First-principles data

MS-B86bl run on sphalerite ZnTe, applied [110]–[001] shear of +2.4% finished: CBM effective mass = 0.09 m_e [measured: unstrained ZnTe (F-43m): electron mass 0.12 m_e (average weighted mass)]
HSE06 hybrid DFT run on Ga4Mn3PdY2 (P-4m2) finished: heat of formation = -0.47 eV/atom
N12-SX run on HfZrTi2Se8, sheet, +0.5% uniaxial strain in its plane, at right angles to a shortest lattice vector finished: computed band gap = 0.64 eV
MEAM (force field) run on Ni5Cu7 (P3m1), -1.2% biaxial strain in the (0001) plane finished: E_strained − E_unstrained = 3.715 meV atom⁻¹, average in-plane stress (tensile positive) = -4.501 GPa
DFT (PBEsol) run on YC2 (C2/m) finished: density of states within about 0.2 eV of the Fermi energy = 0.119 states/eV per atom, G_Hill = 53.99 GPa, E_VRH = 140.7 GPa, VRH Poisson's ratio = 0.303, longitudinal sound velocity vl (polycrystalline) = 6.268 km s⁻¹, vt (polycrystal) = 3.332 km s⁻¹
PET-OMat-S (machine-learned potential) run on Mo5Ge3 (I4/mcm) finished: cell volume per atom = 15.3 A^3/atom
HSE06 hybrid DFT run on LuBaP2O8 (P-3m1), 4 GPa finished: computed band gap = 0.00 eV
r2SCAN meta-GGA run on Rh2Ta (Immm), cell parameters taken from TaPt2 finished: mean distance to the closest neighbouring atom = 2.802 Å, mean distance between the rhodium site and the 12 closest atoms = 2.821 Å
DD-r2SCANH run on Ga2TaPO8 (Cmmm), at 6 GPa finished: computed band gap = 3.85 eV
r2SCAN+D3(BJ) run on La2SiBr2 (P-3m1) finished: elastic tensor component C33 = 25.26 GPa, elastic tensor component C44 = 10.52 GPa, VRH Poisson's ratio = 0.259
HSE06 hybrid DFT run on Al2NiRu4W (R-3m), biaxially strained by -1.2% in the (10-10) plane finished: density of states within about 0.2 eV of the Fermi energy = 0.439 states/eV per atom, E_strained − E_unstrained = 6.233 meV atom⁻¹, average in-plane stress (tensile positive) = -6.378 GPa
PET-MAD-S 1.6 (machine-learned potential) run on Sn2Ta (P6222) finished: cell volume per atom = 20.5 A^3/atom [measured: Sn2Ta (Fddd): volume 22.04 Å³/atom (diffraction)]
HSE06 hybrid DFT run on A15 V3Sn (Pm-3n) finished: density of states within about 0.2 eV of the Fermi energy = 0.786 states/eV per atom
CAM-B3LYP run on PtSn2S3Se3 (P3m1), 1.5 GPa finished: computed lowest direct bandgap = 4.441 eV
vdW-DF2 run on Al5Ga3N7P (P3m1) finished: cell volume per atom = 12.6 A^3/atom
PET-OMat-S (machine-learned potential) run on Ti3Te2Se (R32) finished: lowest q = 0 optical phonon frequency ν_opt (minus sign if imaginary) = 112.6 cm^-1